First-principles data

Within r2SCAN, the (1 3 1) face of AlGaMo (space group Cmcm) is found to have an E_surf of 1.99 J/m2.
ZnCuLuSe3 (space group R3m) was studied in HSE06, where its theoretical E_g^dir equals 2.27 eV.
Within r2SCAN+rVV10, Ir4Mg7Ac8 (space group P-3) is found to have a mass per unit volume of 7.34 g/cm³, an energy above the lowest-energy combination of other phases of 79 meV atom⁻¹, a cohesion energy of 4.22 eV/atom and a DOS at E_F of 0.55 per eV per atom.
Within r2SCAN, Y6Pd16Si7 (space group Fm-3m) is found to have an E_form of -0.91 eV/atom.
Oxygen incorporated on the fluorine sublattice in Ag2Ba5Li3Te5F5 (space group P2/c) was studied in the study of a defect (r2SCAN, against HSE06's band edges), where its defect formation energy E_f (E_F at midgap, most favorable chemical potentials) equals -0.38 eV.
Within r2SCAN+rVV10, Ba2Sn (space group Pnma) is found to have a net magnetization of 0.00 Bohr magnetons per atom.
Nb6O (space group C2/m) was studied in PBEsol, where its volume equals 16.0 A^3/atom.
The (0001) face of Bi14Au14Ba13 (space group P-3m1) was studied in r2SCAN, where its E_surf equals 0.34 J/m2.
Within r2SCAN, the (1 0 0) face of orthorhombic Nb2CuO6 is found to have an anion-site hydrogen adsorption energy ΔE_ads of -1.11 eV.
Within the study of a defect (r2SCAN+rVV10, against HSE06's band edges), Sb on Te's site in MgCdTe2 (space group I-42d) is found to have a defect formation energy E_f (E_F at midgap, most favorable chemical potentials) of 0.92 eV.
MoO3 (space group I23) was studied in r2SCAN+U, where its volume equals 13.4 A^3/atom. When MoO3 (Pnma) is measured, the volume is 12.69 Å³/atom (diffraction).
The (001) surface of IrGe2 (space group P2/m) was studied in r2SCAN, where its E_surf equals 1.06 J/m2.
LiOH (space group P4/nmm) was studied in HSE06, where its theoretical E_g^dir equals 6.11 eV.
Within r2SCAN, AuPdY3 (space group R3) is found to have a mass per unit volume of 7.50 g/cm³, an energy above the lowest-energy combination of other phases of 51 meV atom⁻¹, a cohesion energy of 4.72 eV/atom and a DOS at E_F of 1.04 per eV per atom.
The (0 1 1) face of TaTi3N2 (space group Cmcm) was studied in r2SCAN, where its E_surf equals 2.51 J/m2.
BaSiP2 (space group I-42d) was studied in r2SCAN+rVV10, where its net magnetization equals 0.00 Bohr magnetons per atom.
Within r2SCAN, the (11-20) surface of La5Sn3C (space group P63/mcm) is found to have an E_surf of 0.87 J/m2.
Within DD-r2SCANH with spin-orbit coupling, 1T-ZrS2 (space group P-3m1) is found to have a minimum direct energy gap less the fundamental gap with the dielectric-dependent hybrid DD-r²SCANH of 0.66 eV.
Within r2SCAN, RaSi2S5 (space group Fd-3m) is found to have a volume of 26.5 A^3/atom.
The (1 1 1) face of bixbyite Al2O3 (space group Ia-3) was studied in r2SCAN, where its IP equals 7.12 eV.
Within PBEsol, the (1 1 6) face of Ni4Co2Ac3B6C3 (space group I4/mmm) (ISPIN = 1) is found to have an E_surf of 1.34 J/m2.
Within r2SCAN+rVV10, TaAgO3 (space group R-3c) is found to have an E_form of -2.27 eV/atom.
Within r2SCAN+rVV10, SnCa2SrTe4 (space group R-3m) is found to have a K_0 of 41 GPa.
Pt4AlSn3Te4 (space group P1) was studied in r2SCAN+rVV10, where its modulus of rigidity (G) equals 46 GPa and its Young's modulus equals 121 GPa.
The (1 1 -1) face of SnO2 (space group P21/c) was studied in r2SCAN+rVV10, where its E_surf equals 1.61 J/m2.
LiGaAl2O2N2 (space group Pmc21) was studied in HSE06, where its E_form equals -1.84 eV/atom.
Within r2SCAN, YNb3O9 (space group P21) is found to have a mass per unit volume of 5.28 g/cm³, an energy above the lowest-energy combination of other phases of 13 meV atom⁻¹ and a cohesion energy of 6.91 eV/atom.
Within r2SCAN+rVV10, MoW2V2O14 (space group Pmmn) is found to have a net magnetization of 0.00 Bohr magnetons per atom.
monoclinic Ag2CO3 was studied in the study of doping limits (r2SCAN, against HSE06's band edges), where its p-type doping limit above the VBM equals -0.86 eV, its n-type doping limit (E_CBM − E_F) equals 0.57 eV and its lesser of the p-type doping limit above E_V and the n-type doping limit below E_C equals -0.86 eV.
The (0 0 1) face of Lu8Ca3SrO16 (space group Pmn21) was studied in r2SCAN, where its E_surf equals 1.28 J/m2.
NiMnP (space group Pnma) was studied in r2SCAN, where its E_form equals -0.64 eV/atom.
Within r2SCAN, the (1 1 8) face of Ga4TiSc (space group I-4m2) is found to have an E_surf of 1.18 J/m2.